DFT results

SevenNet-l3i5 (machine-learned potential) predicts that Ti<sub>4</sub>AuAl<sub>3</sub> (space group P4/mmm, tetragonal) has a Voigt–Reuss–Hill shear modulus of 39.16 GPa, a VRH Young's modulus of 105.2 GPa, a c<sub>11</sub> of 146.8 GPa, a c<sub>12</sub> of 83.46 GPa, a c<sub>13</sub> of 99.35 GPa and a c<sub>33</sub> of 156.6 GPa.
PBEsol+D3 gives CdAsP (space group I212121) a computed band gap of 0.42 eV.
PET-OMat-S (machine-learned potential) predicts that TiNb<sub>5</sub>B<sub>3</sub> (space group R3, rhombohedral) has a lowest zone-center optical phonon frequency (negative if imaginary) of 169.0 cm^-1.
DFT-PBEsol gives CaInBr3 (space group R3m) a formation energy of -1.55 eV per atom.
DD-r2SCANH gives Cs<sub>3</sub>Ag<sub>3</sub>As<sub>2</sub> (space group R-3m, rhombohedral) a computed band gap of 2.32 eV.
HISS predicts that KMnCl3 (space group Pm-3m) (-2% biaxial strain in the (111) plane) (remark: doubtful) has a m<sub>h</sub>* (harmonic average over directions) of 0.992 m0.
r2SCAN+rVV10 predicts that CSe<sub>2</sub> (space group Pa-3, cubic) (pressure: 1 GPa) has a V/N of 26.8 Å³ per atom.
DFT-PBEsol predicts that Cu<sub>5</sub>InF<sub>8</sub> (space group C2/m, monoclinic) (remark: doubtful: it relaxed to a cell whose proportions differ from the given one's by over 8%) has a V/N of 13.7 Å³ per atom.
PET-OMat-S (machine-learned potential) gives VSiCSn (space group Pmm2, orthorhombic) a lowest zone-center optical phonon frequency (negative if imaginary) of -103.5 cm^-1.
PET-OMat-S (machine-learned potential) predicts that Ta<sub>5</sub>C<sub>3</sub>Sb<sub>2</sub> (space group R-3m, rhombohedral) has a Voigt–Reuss–Hill shear modulus of 78.59 GPa, a VRH Young's modulus of 207.9 GPa, a c<sub>11</sub> of 291.6 GPa, a c<sub>12</sub> of 121.2 GPa, a c<sub>13</sub> of 161.1 GPa and a c<sub>33</sub> of 289.3 GPa.
M08-SO predicts that Ag<sub>5</sub>F<sub>4</sub>I (space group I4/m, tetragonal) (under biaxial strain of +2.25% in the (001) plane) has a computed band gap of 4.29 eV.
MS-B86bl predicts that TiIrCo<sub>4</sub> (space group F-43m, cubic) (+2.4% [001] uniaxial strain) (remark: doubtful) has a magnetic moment per atom of 1.03 μ_B/atom.
r2SCAN+D3(BJ) predicts that Co2S (space group Cmcm) (at 6 GPa) has a V/N of 12.6 Å³ per atom.
DFT-HSE06 predicts that LiMg<sub>3</sub>Hf<sub>4</sub>Co<sub>6</sub> (space group Pm, monoclinic) (remark: doubtful: the average over energy may be far from the value at the Fermi level itself, and can even change the other way) has a density of states N(E) averaged over approximately E<sub>F</sub> ± 0.4 eV of 0.514 states/eV per atom.
DFT-HSE06 gives RbTaCl<sub>6</sub> (space group C2/m, monoclinic) a V/N of 31.5 Å³ per atom.
MACE-MPA-0 (machine-learned potential) predicts that Ru<sub>2</sub>CoAl<sub>4</sub> (space group R-3m, rhombohedral) has a formation energy of -0.51 eV per atom.
optB86b-vdW gives InMnVBr<sub>6</sub> (space group P312, trigonal) a magnetic moment per atom of 0.78 μ_B/atom.
evGW0@r2SCAN gives a nanosheet of ScGeBiTe<sub>4</sub> (biaxially strained in plane by +3%) a computed lowest direct band-gap energy E<sub>dir</sub> of 1.347 eV.
DFT-PBEsol predicts that MgZnGa4O8 (space group Amm2) has a V/N of 9.5 Å³ per atom.
rev-vdW-DF2 predicts that HgSnGaF6 (space group P3) has a D<sub>calc</sub> of 6.354 g/cc, a mean nearest-neighbour distance of 2.055 Å, a unit-cell parameter a of 5.704 Å, a unit-cell parameter c of 4.666 Å and a mean distance d<sub>avg</sub> of the 9 nearest atoms from the Hg site of 2.830 Å.
HSEsol gives NbPtAg3Pd (space group C2/m) a computed band gap of 0.00 eV.
TM predicts that Mn<sub>4</sub>Si<sub>7</sub> (space group P-4c2, tetragonal) (-0.8% [001] uniaxial strain) has a V/N of 11.5 Å³ per atom. In experiments on unstrained Mn4Si7 (P-4c2), the volume is 12.16 Å³/atom (diffraction).
DFT-PBEsol predicts that TiTaCo<sub>2</sub>Al<sub>4</sub> (space group Pmm2, orthorhombic) (under biaxial strain of +1.5% in the (010) plane) has a density of states N(E) averaged over approximately E<sub>F</sub> ± 0.2 eV of 0.489 states/eV per atom, an E<sub>strain</sub> of 5.163 meV atom⁻¹ and an average in-plane stress (σ<sub>xx</sub> + σ<sub>yy</sub>)/2 (tensile > 0) of 3.760 GPa.
BEEF-vdW gives Ti<sub>5</sub>In<sub>2</sub>N<sub>3</sub> (space group R-3m, rhombohedral) (remark: doubtful: it includes the strain energy of another functional's geometry) a formation energy of -1.13 eV per atom.